First-principles data

According to HSE06, TiBr4 (C2/c) has a calculated smallest direct gap of 2.830 eV. According to LDA, the cesium manganese iodide CsMnI3 (P63/mmc) (+2% biaxial strain in the (0001) plane) has a calculated smallest direct gap of 1.983 eV. According to HSE06@PBE, the magnesium zinc oxide Mg2ZnO3 (P-3m1) (+0.5% biaxial strain in the (11-20) plane) has a calculated smallest direct gap of 4.999 eV. At the HSE06 level, orthorhombic NaOH shows a calculated smallest direct gap of 4.522 eV. According to PBE0, wurtzite GaN (P63mc) has a calculated smallest direct gap of 4.132 eV. Experiment gives GaN (P63mc) a band gap of 3.5 eV (wurtzite, 300 K). According to HSE06@PBE, Al3BN4 (P3m1) (at 4 GPa) has a calculated smallest direct gap of 6.209 eV. At the LDA level, orthorhombic MgGeN2 (+1.5% uniaxial strain along [001], other dimensions held) shows a calculated smallest direct gap of 2.826 eV. Experimentally, MgGeN2 (Pna21) has a band gap of 4.28 eV (film, optical transmittance). According to GW (G0W0 from PBE), ferroelectric NbLiO3 has a calculated smallest direct gap of 5.037 eV. When NbLiO3 (R3c) is measured, the smallest direct gap is 3.8 eV (single crystal, optical absorption).